Computed values

Task: estimate the AM05 result for rhombohedral AgSbTe2.
Answer: longitudinal sound velocity v_l (polycrystalline) 3.575 km s⁻¹, aggregate shear-wave velocity V_S 1.784 km s⁻¹ and elastic Debye temperature θ_D 198.3 K
In experiments on AgSbTe2 (alloy, Fm-3m), the longitudinal speed of sound is 2.758 km/s (97% dense, ultrasonic pulse-echo) and the transverse speed of sound is 1.629 km/s (97% dense, ultrasonic pulse-echo).

Q: What does PBEsol give for AgNi (space group #123)?
A: The longitudinal sound velocity v_l (polycrystalline) is 4.741 km s⁻¹, the aggregate shear-wave velocity V_S is 2.283 km s⁻¹ and the elastic Debye temperature θ_D is 321.3 K.

Task: estimate the PBEsol result for CV (space group #187).
Answer: longitudinal sound velocity v_l (polycrystalline) 9.234 km s⁻¹, aggregate shear-wave velocity V_S 5.090 km s⁻¹ and elastic Debye temperature θ_D 810.5 K

Q: What does PET-OMat-S (machine-learned potential) give for Co5O8 (space group #216)?
A: The longitudinal sound velocity v_l (polycrystalline) is 6.453 km s⁻¹, the aggregate shear-wave velocity V_S is 3.368 km s⁻¹ and the elastic Debye temperature θ_D is 517.0 K.

Task: estimate the HSE06 result for Cu4IrTa (space group #216).
Answer: longitudinal sound velocity v_l (polycrystalline) 4.991 km s⁻¹, aggregate shear-wave velocity V_S 2.578 km s⁻¹ and elastic Debye temperature θ_D 368.5 K

Task: estimate the PBEsol result for Cu2MgSSe3Si (space group #1) (ordering with P1 symmetry, 50% of pairs unlike).
Answer: longitudinal sound velocity v_l (polycrystalline) 4.804 km s⁻¹, aggregate shear-wave velocity V_S 2.360 km s⁻¹ and elastic Debye temperature θ_D 287.4 K

Task: estimate the SevenNet-0 (machine-learned potential) result for NbNi7 (space group #225).
Answer: longitudinal sound velocity v_l (polycrystalline) 5.795 km s⁻¹, aggregate shear-wave velocity V_S 2.685 km s⁻¹ and elastic Debye temperature θ_D 396.9 K

Task: estimate the PET-OMAD-S (machine-learned potential) result for La3RuSn (space group #221).
Answer: longitudinal sound velocity v_l (polycrystalline) 3.292 km s⁻¹, aggregate shear-wave velocity V_S 1.501 km s⁻¹ and elastic Debye temperature θ_D 159.6 K

Task: estimate the rigid-ion Morse (force field) result for Ba3O5Sn (space group #215) (remark: doubtful: the cell is unstable against strain in DFT).
Answer: longitudinal sound velocity v_l (polycrystalline) 3.769 km s⁻¹, aggregate shear-wave velocity V_S 1.806 km s⁻¹ and elastic Debye temperature θ_D 216.7 K

Task: estimate the PBEsol result for WCo5 (space group Cmmm).
Answer: longitudinal sound velocity v_l (polycrystalline) 6.052 km s⁻¹, aggregate shear-wave velocity V_S 3.348 km s⁻¹ and elastic Debye temperature θ_D 500.5 K

Task: estimate the LDA result for HgTe (space group #216).
Answer: longitudinal sound velocity v_l (polycrystalline) 2.880 km s⁻¹, aggregate shear-wave velocity V_S 1.366 km s⁻¹ and elastic Debye temperature θ_D 141.8 K
In the lab, it shows a longitudinal speed of sound of 2.76 km/s (298 K) and a Debye temperature of 147 K.

Q: What does r²SCAN give for AgPd2Zn (space group P4/mmm) (started as Cmmm)?
A: The longitudinal sound velocity v_l (polycrystalline) is 4.246 km s⁻¹, the aggregate shear-wave velocity V_S is 1.764 km s⁻¹ and the elastic Debye temperature θ_D is 240.5 K.